Simulation summary

We ran r²SCAN on rock-salt potassium iodide (at 3 GPa) and found that its lattice parameter a is 6.723 Å, its density is 3.629 g/cm^3, its average distance from each atom to its closest neighbor is 3.361 Å, its minimum first-shell distance around K is 3.361 Å, its distance from K to its farthest first-shell neighbor is 3.361 Å and its dilatation ΔV/V is -14.92 %. In experiments on KI (cubic, Fm-3m) at ambient pressure, a = 7.066 Å and the density is 3.13 g/cm³ (specific gravity).
We ran r2SCAN+SOC on zinc-blende CdTe in F-43m (-1% uniaxial strain along [111]) and found that its V/N is 35.1 A^3/atom. In experiments on unstrained CdTe (F-43m), the volume is 34.01 Å³/atom (diffraction).
When ZrGe3O8 in C222 is calculated with GGA-PBEsol, the V/N is 11.5 A^3/atom.
When SrFe2SnO6 in P4/mmm (at 1.5 GPa) is calculated with GGA-PBEsol, the V/N is 10.7 A^3/atom.
We ran GGA-PBE on orthorhombic FePTi in Pnma, #62 and found that its largest on-site spin moment is 0.000 Bohr magnetons.
We ran GGA-PBE on Ta2Nb2VN5 in C2/m (at 3 GPa) and found that its density of states N(E) averaged over approximately EF ± 0.2 eV is 0.477 states/eV per atom.
When monoclinic ordered AlP0.8As0.2 in Cm, #8 is calculated with GFN1-xTB (tight binding), the Debye temperature (elastic) is 448.6 K.
When AlNbRu6 in P4/mmm (+3.6% biaxial strain in the (001) plane) is calculated with WC, the calculated bandgap is 0.00 eV.
We ran GGA-PBEsol on Co4B3 in C2/c and found that its density of states N(E) averaged over approximately EF ± 0.4 eV is 1.003 states/eV per atom, its electron spin polarization in an energy window around EF is -17.36 % and its largest on-site spin moment is 0.240 Bohr magnetons.
We ran SevenNet-l3i5 (machine-learned potential) on 3C-SiC in F-43m (-1.5% uniaxial strain along [110]) and found that its V/N is 10.4 A^3/atom. As measured, unstrained SiC (F-43m) has a volume of 10.35 Å³/atom (diffraction).
When trigonal CdTe3Zn2 in P3m1, #156 (+1% uniaxial strain along [1-100]) is calculated with PET-MAD-S 1.6 (machine-learned potential), the V/N is 30.8 A^3/atom.
We ran DFT-LDA on monoclinic selenium in C2/m, #12 and found that its mean Fermi velocity ⟨vF⟩ is 5.833 10⁵ m/s.
When hexagonal tantalum diselenide in P6_3/mmc, #194 is calculated with DFT-LDA, the density of states N(E) averaged over approximately EF ± 0.2 eV is 0.835 states/eV per atom.
When monoclinic Mo5Ta in P2/m, #10 is calculated with r2SCAN+rVV10, the density of states N(E) averaged over approximately EF ± 0.2 eV is 0.464 states/eV per atom.
When Hf2TiVO8 in C2/m is calculated with PET-OMat-S (machine-learned potential), the bulk modulus B0 is 212 GPa.
We ran GGA-PBEsol on C14 Laves phase Fe2Ti (-2.4% biaxial strain in the (0001) plane) and found that its density of states N(E) averaged over approximately EF ± 0.4 eV is 1.202 states/eV per atom, its electron spin polarization in an energy window around EF is -2.29 % and its largest on-site spin moment is 0.599 Bohr magnetons. Experimentally, Fe2Ti (P63/mmc) has an ordered moment of 1.4 μB (for Fe, the largest, on the 6h site, at 4 K).
We ran revPBE on monoclinic Cu4GaIn3O8 in P2/m, #10 (remark: doubtful: it includes the strain energy of another functional's geometry) and found that its formation energy per atom is -1.00 eV per atom.
We ran SCAN on LiBiSn2O6 in R3 (at 8 GPa) and found that its hole conductivity effective mass (directional harmonic mean) is 1.583 m_0.
We ran CHGNet 0.3.0 (machine-learned potential) on 2H-LiNbS2 (-1.2% uniaxial strain along [11-20]) (remark: without LO-TO splitting) and found that its highest-frequency Γ mode without LO–TO splitting is 311 cm^-1.
We ran r²SCAN on rhombohedral Cs2F12LiMn3 in R-3m, #166 and found that its magnetic moment per atom is 0.22 μ_B/atom.
When monoclinic AlIn4P3Sb2 in Cm, #8 is calculated with PW91 (remark: doubtful: it includes the strain energy of another functional's geometry), the formation energy per atom is -0.20 eV per atom.
We ran GGA-PBEsol on trigonal ordered Mg0.5Zn0.5Se in P3m1, #156 and found that its density is 4.236 g/cm^3, its average distance from each atom to its closest neighbor is 2.481 Å, its lattice parameter a is 4.084 Å, its length of lattice vector c is 20.16 Å and its ⟨d⟩ from the Se site to its 4 NNs is 2.508 Å.
When tetragonal Fe2MnNi in P4/mmm, #123 is calculated with CHGNet 0.3.0 (machine-learned potential), the V/N is 10.6 A^3/atom.
When Cd3HgZn2Se6 in P3m1 is calculated with optB88-vdW, the formation energy per atom is -0.56 eV per atom.